trigonal Al₃Ga₃TeSe₂S₃ (P31m, #157), +2% biaxial strain in the (0001) plane, other dimensions held by r2SCAN+D3(BJ) => E_strain 7.683 meV per atom, direction-averaged in-plane stress σip (positive for tension) 2.436 GPa
rhombohedral PtCrS₂ (R3̄m, #166) by DFT (LDA) => electronic density of states near the Fermi level (within about 0.2 eV) 0.791 states/eV per atom, average Fermi velocity 3.011 10⁵ m/s, spin polarization near the Fermi level 28.86 %, highest spin moment of any atom 0.522 μ_B
rhombohedral ZnCd₂Mg₂Te₅ (R3m, #160) by DFT-r2SCAN => ΔEf -0.75 eV per atom
Nb (Fddd), at 3 GPa by GFN1-xTB (tight binding) => V/N 18.8 Å³/atom; vs observed: Nb (Im-3m) at ambient pressure: volume = 18.07 Å³/atom (diffraction)
tetragonal Al₄PAsSb₂ (P4̄m2, #115) by DFT (LDA) => V/N 24.8 Å³/atom
monoclinic GeSi₃C₆ (Cm, #8), at 15 GPa by DFT-HSE06 => electronic density of states near the Fermi level (within about 0.2 eV) 0.105 states/eV per atom
tetragonal Pd₃Au₄ (I4/mmm, #139) by DFT-PBEsol => ρ_calc 16.50 g/cm³, avg. NN distance rNN 2.786 Å, a 2.828 Å, unit cell dimension c 27.86 Å, average distance from the Pd site to the atoms in its nearest-neighbour shell 2.853 Å
monoclinic HfCu₂Se₃ (P2₁/m, #11) by DFT-PBEsol => average distance from the Se site to the atoms in its nearest-neighbour shell 2.454 Å
cubic Al₈Au₃Pt (Pm3̄m, #221) by PET-MAD-S 1.6 (machine-learned potential) => ΔEf -0.60 eV per atom
rhombohedral MoSe₂ (R3̄m, #166) by rVV10 (remark: without LO-TO splitting) => ω_max(Γ) 280 cm⁻¹; vs observed: MoSe2 (2H, P63/mmc): highest zone-centre phonon = 353 cm⁻¹ (few layers, film, 2 layers, 300 K, confocal Raman)
tetragonal ZrCl₄ (I4̄2m, #121), at 8 GPa by GLLB-SC => calculated band gap 6.07 eV
Mg2HgZn3O6 (P3m1) by MACE-MPA-0 (machine-learned potential) => lowest zone-centre optic mode frequency (negative when imaginary) 21.41 cm⁻¹
tetragonal Sn₂Pt₅ (P4/mmm, #123) by DFT-r2SCAN => a 4.021 Å, unit cell dimension c 7.599 Å, ρ_calc 16.39 g/cm³, avg. NN distance rNN 2.740 Å
TaCu3 (Fm-3m) by r2SCAN+rVV10 => electronic density of states near the Fermi level (within about 0.2 eV) 0.341 states/eV per atom, average Fermi velocity 4.826 10⁵ m/s
cubic GaCuNiRu (F4̄3m, #216) by PET-OMat-S (machine-learned potential) => K0 186 GPa
InGaS2Te (Cc) by PET-MAD-S 1.6 (machine-learned potential) => ΔEf -0.70 eV per atom
trigonal ZnCoHf₂Ge₂ (P3m1, #156) by r2SCAN-L => ΔEf -0.41 eV per atom
MgCd3STe3 (R3m) by DFT-PBEsol => elastic stiffness coefficient c13 29.81 GPa, elastic stiffness coefficient c33 70.55 GPa, elastic stiffness coefficient c44 11.24 GPa, Poisson's ratio (Voigt–Reuss–Hill average) 0.356, vL (polycrystal) 3.445 km s⁻¹, transverse sound velocity vt of the polycrystalline aggregate 1.629 km s⁻¹
cubic GeF₄ (I4̄3m, #217), at 2 GPa by r2SCAN+D3(BJ) (remark: without LO-TO splitting) => ω_max(Γ) 758 cm⁻¹
zinc-blende AlP (F-43m), +3% biaxial strain in the (111) plane by DFT-r2SCAN => lowest zone-centre optic mode frequency (negative when imaginary) 408.8 cm⁻¹, orientationally averaged electronic relative permittivity εr,∞ 7.424, Tr(κL)/3 at 300 K 89.36 W/mK, κph(300 K) perpendicular to the c axis 86.76 W/mK, c-axis phonon thermal conductivity κph at T = 300 K 94.56 W/mK, mean phonon thermal conductivity κph at 300 K, excluding phonon-isotope scattering 89.36 W/mK; vs observed: unstrained AlP (F-43m): electronic permittivity = 7.56, thermal conductivity = 0.9 W/(cm K) (300 K); unstrained AlP (cubic, F-43m): thermal conductivity = 92 W/(m K)
α-SnO (P4/nmm), -2% uniaxial strain along [110] by r2SCAN+D3(BJ) => lowest zone-centre optic mode frequency (negative when imaginary) 116.4 cm⁻¹
tetragonal Sb₂CrO₂S₃ (I4/mmm, #139) by DFT-r2SCAN => ΔEf -0.77 eV per atom
Ti2WMoS2Se6 (Pmm2), +1% biaxial strain in the (010) plane by DFT (LDA) => electronic density of states near the Fermi level (within about 0.4 eV) 0.595 states/eV per atom
1T-HfS₂ by rev-vdW-DF2 => lowest zone-centre optic mode frequency (negative when imaginary) 152.9 cm⁻¹
RbInAsH (P3m1) by DFT-r2SCAN => V/N 26.3 Å³/atom
beta-Ga₂O₃, at 10 GPa by optPBE-vdW => calculated minimum direct band gap 2.788 eV; vs observed: Ga2O3 (β, C2/m) at ambient pressure: smallest direct gap = 4.9 eV (ARPES)
tetragonal AgRbPo (P4/nmm, #129) by DFT-r2SCAN => ΔEf -0.60 eV per atom
In3GaN2As2 (Amm2) by DFT-r2SCAN (remark: without LO-TO splitting) => ω_max(Γ) 463 cm⁻¹
cubic Cu₄RhNb (F4̄3m, #216), at 6 GPa by DFT-r2SCAN => V/N 12.3 Å³/atom
monoclinic Ta₂InLuO₈ (Cm, #8) by DFT-PBEsol => lowest zone-centre optic mode frequency (negative when imaginary) 58.90 cm⁻¹, orientationally averaged electronic relative permittivity εr,∞ 4.223, isotropically averaged refractive index n(λ → ∞) 2.055
orthorhombic Sn₃Ir₃Ru₃InMg₂ (Imm2, #44) by DFT-HSE06 => calculated band gap 0.00 eV
monoclinic Mg₂Ge₂PBi₃ (C2, #5) by rev-vdW-DF2 => calculated band gap 0.00 eV